Computed values

DFT (LDA) run on thortveitite (scandium disilicate), +3% equibiaxial strain in (100) finished: cell volume per atom = 11.6 A^3/atom; vs experiment: unstrained Sc2Si2O7 (C2/m): volume = 11.47 Å³/atom (diffraction)
DFT-PBEsol run on rhombohedral MgZn3Te4 [No. 160] finished: cell volume per atom = 29.2 A^3/atom
DFT-PBEsol run on rhombohedral Nb2AgC [No. 166] finished: cell volume per atom = 14.8 A^3/atom
rSCAN run on cubic TiRuCoGa [No. 216], under 8 GPa finished: cell volume per atom = 12.5 A^3/atom
r²SCAN+SOC run on cubic TiIr7 [No. 225], +2% equibiaxial strain in (001) finished: cell volume per atom = 14.6 A^3/atom
DFT-PBEsol run on orthorhombic Sc4As3S [No. 65], -2% equibiaxial strain in (001) finished: cell volume per atom = 18.6 A^3/atom
DFT-PBEsol run on hexagonal TiWRuC [No. 187] finished: cell volume per atom = 12.4 A^3/atom
GFN1-xTB (tight binding) run on tetragonal Ge5C3 [No. 121] finished: cell volume per atom = 15.1 A^3/atom
r²SCAN+rVV10 run on AgPbBr3 [Pm] finished: cell volume per atom = 35.0 A^3/atom
DFT-PBEsol run on TiPd2Zn [I4/mmm] finished: cell volume per atom = 14.3 A^3/atom
MACE-MPA-0 (machine-learned potential) run on tetragonal FePtAl2 [No. 123] finished: cell volume per atom = 12.9 A^3/atom
DFT-r2SCAN run on magnesium metasilicate post-perovskite [No. 63] finished: cell volume per atom = 8.1 A^3/atom; vs experiment: MgSiO3 (Pbca): volume = 10.40 Å³/atom (diffraction)
DFT-r2SCAN run on triclinic AgZn2I5 [No. 1] finished: cell volume per atom = 38.4 A^3/atom
rev-vdW-DF2 run on orthorhombic chlorine [No. 69], under 2 GPa finished: cell volume per atom = 24.7 A^3/atom; vs experiment: Cl (Cmce) at ambient pressure: volume = 28.35 Å³/atom (100 K, diffraction)
PET-OMat-S (machine-learned potential) run on monoclinic Zn6S5Te [No. 8], [010] axis strained uniaxially by +2% finished: cell volume per atom = 21.8 A^3/atom
MACE-MPA-0 (machine-learned potential) run on Sc2Pd4ZnGa [P4/mmm] finished: cell volume per atom = 16.3 A^3/atom